Calculated properties

[r2SCAN+U+rVV10] CoMo(OH)6 (P21): largest atomic magnetic moment = 2.60 μB, magnetisation μ_0M = 0.00 T, min(E_non-FM) − E_FM = -4 meV per magnetic atom
[r²SCAN] NaAl(CO3)2 (R-3): G = 52 GPa, elastic modulus (E) = 128 GPa
[r2SCAN+D4] WMo2Se6 (P-62m): V/N = 22.7 A^3/atom
[HSE06] CsLiGe2 (Fd-3m): calculated min. direct gap = 0.97 eV
[PBE] Ti2ON (P4/mmm): D_calc = 5.39 g/cm3, cohesive energy (E_coh) = 6.76 eV per atom, density of states at the Fermi energy = 0.56 per eV per atom
[DFT (HSE06)] MnFeO3 (P-1), start: HSE06: HSE06 starting-point band gap for G0W0 = 1.97 eV
[HSE06] TlBiCdSe3 (R3m): calculated min. direct gap = 1.15 eV
[r2SCAN+rVV10] ordered ReSe1.5S0.5 (P-1): exfoliation energy (E_exf) = 20.9 meV Å⁻²
[r²SCAN] CoSnF6 (R-3): largest atomic magnetic moment = 2.63 μB, magnetisation μ_0M = 0.00 T, min(E_non-FM) − E_FM = -2 meV per magnetic atom
[r²SCAN] Mn2Pd2Al (I4/mmm): D_calc = 8.01 g/cm3, energy relative to competing phases = 8 meV/atom, cohesive energy (E_coh) = 4.23 eV per atom, density of states at the Fermi energy = 0.35 per eV per atom
[r²SCAN] KCuMnS2 (I-4m2): calculated band gap = 2.08 eV
[r²SCAN] B2 TiNi: V/N = 13.3 A^3/atom [expt.: TiNi (P21/m): volume = 13.68 Å³/atom (diffraction)]
[DD-r2SCANH with spin-orbit coupling] Hg3S2F2 (I213): smallest vertical gap relative to the band gap E_g, both from DD-r2SCANH = 0.16 eV
[r²SCAN] URu3B2 (P6/mmm): largest atomic magnetic moment = 1.72 μB, magnetisation μ_0M = 0.20 T, modulus of the electron spin polarization P(E_F) = 39 %, min(E_non-FM) − E_FM = 13 meV per magnetic atom
[r2SCAN+U] AgNiF6 (P-1): D_calc = 4.85 g/cm3, energy relative to competing phases = 25 meV/atom
[PBE] MnPtAu2 (I4/mmm): net magnetization = 1.10 μB/atom
[r2SCAN+U] MnTi2O4 (I41/a): V/N = 11.6 A^3/atom
[PBE] perovskite-type YRh3B (Pm-3m): calculated band gap = 0.00 eV [expt.: band gap = 0 eV (a metal, no gap)]
[r²SCAN] CuCdMnSe6 (Pc): D_calc = 5.13 g/cm3, energy relative to competing phases = 168 meV/atom, cohesive energy (E_coh) = 2.87 eV per atom
[r2SCANh] CuB2PS2 (I-4m2): V/N = 13.4 A^3/atom
[r²SCAN] Lu2Fe2Ga11 (P4/mmm): largest atomic magnetic moment = 2.32 μB, magnetisation μ_0M = 0.00 T, modulus of the electron spin polarization P(E_F) = 0.0 %, min(E_non-FM) − E_FM = -65 meV per magnetic atom
[r2SCANh] Zn2SiS4 (I-4): V/N = 20.0 A^3/atom
[rev-vdW-DF2] cubic Cs2ZrI6: net magnetization = 0.00 μB/atom
[r²SCAN] LiNiN (P-6m2): bulk modulus B_0 = 77 GPa
[r2SCAN+rVV10] Gd2NiSb4 (P-4m2): V/N = 24.9 A^3/atom
[PBE] LiEuAs (Pnma): V/N = 21.9 A^3/atom
[PBE] CaFe2Os2B4 (P-4): formation energy = -0.33 eV per atom
[r²SCAN] Mg2TaNi3 (P-3m1): V/N = 13.8 A^3/atom
[HSEsol] BaPb2Cl6 (Pnma): V/N = 26.6 A^3/atom
[r2SCAN+U] Cr2OCl2 (C2/m): D_calc = 3.31 g/cm3, energy relative to competing phases = 178 meV/atom
[r²SCAN] LaPd2O6 (P-31m): formation energy = -1.32 eV per atom
[r2SCAN+U] Mn2V4O13 (C2/m): calculated band gap = 1.10 eV